DFT results

At the r2SCAN meta-GGA level, migration of the Al interstitial in zinc-blende InP (q=+1) shows an E_mig for diffusion in three dimensions of 0.88 eV.
According to r2SCAN meta-GGA, a (10-10)-oriented TiPtGa surface [No. 194] (PtGa-terminated, with 2 Ti beneath) has a surface energy per unit area of 2.18 J/m².
At the r2SCAN+rVV10 level, 3R-MoTe2 [R3m] shows an E_form of -0.30 eV/atom. Experimentally, MoTe2 (P21/m) has a formation enthalpy of -84 kJ/mol, or -0.2902 eV/atom (powder, 298.15 K, quoted from O'Hare and Hope).
At the r2SCAN+rVV10 level, a (100)-oriented AgBi2F12 surface [No. 2] (F-terminated, with 2 F beneath) shows an Ag magnetic moment (topmost sites, within atomic spheres) of 0.58 Bohr magnetons.